Calculations on tetragonal Cu2GaGe3 in P-4m2 with DFT-HSE06 yield a volume of 16.9 Å³/atom.

Calculations on hexagonal GePdTi in P-6m2 with DFT-r2SCAN yield a volume of 15.3 Å³/atom. In the lab, GePdTi (P-62m) shows a volume of 15.52 Å³/atom (293 K, diffraction).

With DFT-PBEsol, we obtain for tetragonal LaSc2Si3 in P4/mmm a volume of 19.3 Å³/atom.

With OFR2, we obtain for hexagonal Ta5Zn in P-62m a volume of 17.5 Å³/atom.